DFT results

r²SCAN+SOC run on Ti3Nb2W2N7 [No. 156], W-site Pb (Pb_W) (site 2 of 2), 12.5% Pb finished: electronic DOS in a window of about ±0.4 eV centered on the Fermi energy = 0.382 states/eV per atom
r²SCAN run on (11-20) Y3AuZn2 surface [No. 164], 12.5 Å film finished: electron work function = 3.58 eV
r²SCAN run on (1 0 0) NbMo surface [No. 129], 4.5 Å film finished: electronic DOS in a window of about ±0.2 eV centered on the Fermi energy = 1.052 states/eV per atom
TM run on Ir2Rh3 [No. 11] finished: electronic DOS in a window of about ±0.2 eV centered on the Fermi energy = 1.135 states/eV per atom
r²SCAN run on tetragonal zircon BiVO4 [I41/amd], Pt substituting for V, 1 in 6 finished: total spin moment per cell = 1 μ_B, largest on-site spin moment = 0.300 μ_B
r²SCAN run on (1 1 0) MoNiP surface [No. 62], 9.2 Å film finished: mean nearest-neighbour distance = 2.271 angstrom, distance between the top and bottom atomic planes of the slab = 8.060 angstrom, closest atom–atom distance = 2.135 angstrom
PET-OMat-S (machine-learned potential) run on ordered ZrBr0.5Cl2.5 [No. 38], Br-site S (S_Br), 1 in 4 (remark: doubtful: it includes the strain energy of another functional's geometry) finished: ΔE_sub = 0.16 eV
GGA-PBEsol run on (0 1 0) PtPdIn surface [No. 12], 6.2 Å film finished: computed E_gap = 0.00 eV
PBEsol+D3 run on AlInGa4Te3S3 [Cm] (remark: doubtful) finished: directional harmonic mean hole mass ⟨1/m_h*⟩⁻¹ = 0.313 m_e
GGA-PBEsol run on (1 1 0) SnPo surface [No. 216], 10.2 Å film finished: computed E_gap = 0.58 eV
PET-OMat-S (machine-learned potential) run on wurtzite GaP [P63mc] finished: mean atomic volume = 20.9 Å^3/atom; vs measured: GaP (F-43m): volume 20.24 Å³/atom (diffraction)
HLE16 run on In2Al2PAs3 [P-4m2], neutral P-on-In antisite, 32-atom cell (remark: doubtful) finished: computed maximum gap around the Fermi energy = 0.412 eV